Calculated properties

Task: estimate the PET-OMat-S (machine-learned potential) result for intermetallic YPd₂Sn₂ (space group P4/nmm).
Answer: shear modulus (Hill average) 16.27 GPa, Young's modulus (Hill average) 46.12 GPa, elastic constant C11 98.55 GPa, elastic constant C12 84.71 GPa, elastic constant C13 88.93 GPa and elastic constant C33 131.3 GPa

Experimentally, unstrained Be2Hf (AlB2 type, P6/mmm) has a = 3.787, c = 3.159 Å. Experimentally, unstrained Be2Hf (P6/mmm) has a density of 8.322 g/cm³ (X-ray density).
Q: What does r²SCAN give for intermetallic Be₂Hf (space group P6/mmm) (+0.75% [112̄0] uniaxial strain)?
A: The lattice constant a is 3.785 Å, the lattice constant c is 3.155 Å, the density is 8.305 g/cm³, the mean distance to the nearest neighbour is 2.351 Å, the shortest distance from Be to its first shell of neighbours is 2.181 Å and the longest distance from Be to its first shell of neighbours is 2.194 Å.

Experimentally, MoMgO4 (C2/m) has an optical gap of 4.97 eV (the energy at which the edge's Urbach tails converge, from 100 to 500 K, by optical absorption, on a single crystal).
Q: What does HSE give for β-MoMgO₄ (+3% [100] uniaxial strain)?
A: The calculated band gap is 5.32 eV.

Q: What does GGA-PBEsol give for intermetallic Zr₆MoCu (space group Pmmm)?
A: The density of states within about 0.2 eV of the Fermi level is 1.057 states/eV per atom, the shear modulus (Hill average) is 43.27 GPa, the Young's modulus (Hill average) is 115.1 GPa, the Poisson's ratio (Hill average) is 0.330, the longitudinal speed of sound in a polycrystal is 4.792 km/s and the transverse speed of sound in a polycrystal is 2.415 km/s.

Q: What does r²SCAN+D3(BJ)-ATM give for C2H9N4O4As (space group Cc)?
A: The calculated smallest direct gap is 5.419 eV.

Q: What does HSE give for calcium magnesium titanium oxide (CaMgTi₄O₁₀) (space group Amm2) (+0.5% [001] uniaxial strain)?
A: The volume is 14.0 Å³/atom.

Q: What does PET-OMat-S (machine-learned potential) give for intermetallic TiMo₄Al (space group C2/m) (+0.75% [001] uniaxial strain)?
A: The volume is 15.8 Å³/atom.

Q: What does GGA-PBEsol give for Al₂Ga₂B₃As₇ (space group R3m) (cell parameters taken from Ga₂Al₂B₃P₇)?
A: The calculated band gap is 0.00 eV.